According to PBEsol, ordered Ga0.8Al0.2P (space group I-4m2, no. 119) has an average volume per atom of 20.2 Å3/atom. According to SevenNet-0 (machine-learned potential), Co8Pt3 (space group C2/m) has an average volume per atom of 12.4 Å3/atom. At the PET-MAD-S 1.6 (machine-learned potential) level, FeSi (space group Pm-3m) (+0.5% biaxial strain in the (111) plane) shows an average volume per atom of 10.1 Å3/atom. At the PBEsol level, Co2InAg3Cu4 (space group Amm2) shows an average volume per atom of 13.7 Å3/atom. According to HSE06, Zr3Pb2O8 (space group C2/m, no. 12) (+1.5% isotropic strain within the (010) plane) has an average volume per atom of 16.7 Å3/atom. According to PBEsol, AuSr2P (space group R3m, no. 160) has an average volume per atom of 30.5 Å3/atom. According to HSE06, Rb2SiH6 (space group Fm-3m) (-1% biaxial strain in the (111) plane) has an average volume per atom of 14.8 Å3/atom. At the PET-OMat-S (machine-learned potential) level, ordered Hf0.5Ti0.5Ir2Zn (space group I-4m2, no. 119) shows an average volume per atom of 15.1 Å3/atom. According to PBEsol, W2Si3Ge (space group Amm2) (-2.4% uniaxial strain along [100]) has an average volume per atom of 13.6 Å3/atom. According to PET-OMat-S (machine-learned potential), Ga3Co2Zr3 (space group P-62m, no. 189) has an average volume per atom of 16.9 Å3/atom. According to BEEF-vdW, Bi4Sc5Se (space group I4/mmm, no. 139) has an average volume per atom of 26.6 Å3/atom. At the r2SCAN level, Au2Ti (space group P6/mmm, no. 191) shows an average volume per atom of 17.0 Å3/atom. When Au2Ti (I4/mmm) is measured, the volume is 16.74 Å³/atom (diffraction). At the r2SCAN level, A15 V3Pt (space group Pm-3n) (-2% uniaxial strain along [111]) shows an average volume per atom of 13.6 Å3/atom. When unstrained V3Pt (Pm-3n) is measured, the volume is 13.95 Å³/atom (diffraction). At the PET-MAD-S 1.6 (machine-learned potential) level, TiHfGe (space group P-62m, no. 189) (uniaxial strain ε = +2% along [11-20]) shows an average volume per atom of 17.8 Å3/atom. According to r2SCAN, CuCr2Zr3 (space group Cmmm, no. 65) has an average volume per atom of 18.2 Å3/atom. According to r2SCAN, Ti3TaC2Ge2 (space group Pmm2, no. 25) (uniaxial strain ε = +0.8% along [001]) has an average volume per atom of 14.4 Å3/atom. According to PET-OMat-S (machine-learned potential), scheelite-type SmAsO4 (+1.6% isotropic strain within the (001) plane) has an average volume per atom of 12.9 Å3/atom. According to PET-OMat-S (machine-learned potential), In2PdRh (space group Fm-3m, no. 225) has an average volume per atom of 17.5 Å3/atom. According to HSE06, Pb2CdSnTe4 (space group R3m) (at 0.5 GPa) has an average volume per atom of 31.8 Å3/atom. According to PBEsol, LaFeIrAsP (space group C222) has an average volume per atom of 17.3 Å3/atom. At the SevenNet-l3i5 (machine-learned potential) level, LuTi3C3 (space group Cc) shows an average volume per atom of 12.7 Å3/atom. According to r2SCAN, WO2 (space group Fm-3m, no. 225) has an average volume per atom of 9.9 Å3/atom. Experimentally, WO2 (P21/c) has a volume of 11.09 Å³/atom (diffraction). According to PBEsol, IrSi (space group P21/c) has an average volume per atom of 13.6 Å3/atom. In the lab, IrSi (Pnma) shows a volume of 13.99 Å³/atom (diffraction). According to PBEsol, SnPb2ZnTe4 (space group P2/m, no. 10) has an average volume per atom of 30.0 Å3/atom. At the PET-OMat-S (machine-learned potential) level, PtCo3Fe2 (space group P-3m1, no. 164) (uniaxial strain ε = -2.4% along [0001]) shows an average volume per atom of 12.0 Å3/atom. According to HSE06, In6C3N2 (space group R-3m, no. 166) has an average volume per atom of 16.5 Å3/atom. According to M06-SX, ordered BaS0.25Se0.75 (space group Cmmm, no. 65) has an average volume per atom of 36.3 Å3/atom. According to PBEsol, Sn2PbBaO6 (space group Pmm2, no. 25) (-4.5% isotropic strain within the (010) plane) has an average volume per atom of 13.1 Å3/atom. At the PET-OMAD-S (machine-learned potential) level, Al4Ag5 (space group Immm, no. 71) (-2.4% isotropic strain within the (010) plane) shows an average volume per atom of 15.9 Å3/atom. According to PBEsol, TiV2W (space group Immm) (-2% biaxial strain in the (100) plane) has an average volume per atom of 14.1 Å3/atom. According to PBEsol, V2W2C3 (space group C2/m) has an average volume per atom of 10.4 Å3/atom. At the optB86b-vdW level, Al6NP4As (space group P3m1, no. 156) shows an average volume per atom of 19.3 Å3/atom.